| formula | space group | case | method | remark | result | experiment |
|---|---|---|---|---|---|---|
| Sc7Hg2Te2 | Imm2 | - | DFT-r2SCAN | the magnetic order is undecided | site magnetic moment (max.) 0.22 Bohr magnetons; μ_0M_s 0.10 T; magnitude of the spin polarisation of the Fermi-level density of states 8 %; ferromagnetic stabilization energy relative to the lowest competing magnetic order 3 meV per magnetic atom | - |
| SmSb3Se6 | P21/m | (10-1) surface | r2SCAN+rVV10 | - | surface energy 0.35 J m-2 | - |
| manganese aluminum germanide (Mn₆AlGe) | C2/m, #12 | (312̄) slab | DFT-r2SCAN | on (31−2), next to Al and Mn | r2SCAN dissociative adsorption energy of H₂ (adjacent fragments) -1.13 eV | - |
| Ti6Ga2O | Fm-3m | - | DFT-r2SCAN | - | calculated direct gap E_g^dir 0.21 eV; calculated fundamental gap including spin–orbit effects 0.13 eV | - |
| bismuth magnesium titanium oxide (Bi₂MgTiO₆) | R3, #146 | - | DFT-r2SCAN | - | calculated bandgap energy 3.13 eV | - |
| thallium lead tantalum oxide (TlPb₂TaO₆) | C2/m, #12 | - | DFT-HSE06 | - | calculated direct gap E_g^dir 2.80 eV; calculated fundamental gap including spin–orbit effects 2.54 eV; mass density 10.47 g/cm3; energy above the lowest-energy combination of other phases 78 meV atom⁻¹ | - |
| lanthanum ruthenium boride (LaRu₄B₄) | P4₂/n, #86 | - | DFT-r2SCAN | - | shear modulus G 105 GPa; elastic modulus (E) 273 GPa | - |
| MnSiO3 | C2/c | - | r2SCAN+U+rVV10 | - | bulk modulus B_0 83 GPa | bulk modulus = 88 GPa (clinopyroxene HP-C2/c, high-pressure phase) |
| molybdenum iron boride (Mo₄FeB₃) | I4/mcm, #140 | - | DFT-r2SCAN | - | V/N 11.1 Å³ per atom | - |
| wurtz-stannite CdLi₂S₄Sn | - | - | r2SCAN+rVV10 | - | net spin moment 0.00 μB/atom | - |
| alpha-N₄Si₃ | - | Mn dopant on a Si site | the study of a defect (r2SCAN, along one configuration coordinate) | - | full width at half maximum of the defect emission at 300 K 0.66 eV; Huang-Rhys factor of the defect 8.7 | - |
| Ti-Nb-Mo compound Ti₂Nb₅Mo₄ | C2/m, #12 | - | DFT-r2SCAN | - | signed spin polarisation of the current (majority +, minority −) 0.00 %; lowest plasma frequency ω_p along any direction 4.60 eV; ω_p (maximum over directions) 6.34 eV; ρλ figure of merit 7.6 10⁻¹⁶ Ω m²; ρλ figure of merit along the optimum axis 5.4 10⁻¹⁶ Ω m²; ρ_0λ along the worst transport axis 10.3 10⁻¹⁶ Ω m² | - |
| Hf5Ge3 | I4/mcm | - | DFT-r2SCAN | - | mass density 12.16 g/cm3; energy above the lowest-energy combination of other phases 68 meV atom⁻¹; atomization energy per atom 6.11 eV atom⁻¹; N(E_F) 0.89 per eV per atom | - |
| calcium lanthanum manganese oxide (Ca₃LaMn₂O₈) | Amm2, #38 | (110) slab | DFT-r2SCAN | - | surface energy 1.08 J m-2 | - |
| Dy-Ni-Ga compound Dy₃Ni₃Ga₈ | Immm, #71 | (100) slab, without spin polarization | DFT-r2SCAN | - | work function φ 4.08 eV | - |
| Ge₂In₂O₇ | Fd3̄m, #227 | - | r2SCANh | - | V/N 10.4 Å³ per atom | Ge2In2O7 (C2/m): volume = 12.54 Å³/atom (diffraction) |
| titanium vanadium oxide (TiVO₄) | C222₁, #20 | - | DFT-HSE06 | - | calculated direct gap E_g^dir 2.21 eV; mass density 4.05 g/cm3; energy above the lowest-energy combination of other phases 29 meV atom⁻¹ | - |
| silver vanadium oxide (AgV₃O₈) | C2/m, #12 | - | r2SCAN+rVV10 | - | V/N 13.4 Å³ per atom | - |
| Ag₂BeSiTe₄(102) surface | I4̄, #82 | - | r2SCAN+rVV10 | - | electron affinity (semilocal DFT) 4.08 eV; ionization potential (semilocal DFT) 5.33 eV | - |
| Y-Cu-Ga compound Y₃Cu₂Ga | P3̄m1, #164 | (112̄0) slab | r2SCAN+rVV10 | - | work function φ 3.56 eV | - |
| AsMgPSn | I2₁2₁2₁, #24 | - | HSE06+D3 | - | ΔH_f -0.36 eV atom⁻¹ | - |
| Na2Mg(CO3)2 | R-3 | - | G0W0@r2SCAN | - | calculated E_g (G0W0) 8.84 eV | - |
| CSiV₃ | Cmcm, #63 | substrate: Cu(111) | DFT-r2SCAN | - | lattice mismatch strain with Cu(111) at the best simple match 17.0 %; smallest commensurate supercell area on Cu(111) with at most 2% strain 44 Å² | - |
| AsIn₃Se₆ | P1̄, #2 | - | r2SCAN+rVV10 | - | mass density 5.44 g/cm3; energy above the lowest-energy combination of other phases 35 meV atom⁻¹; atomization energy per atom 3.23 eV atom⁻¹ | - |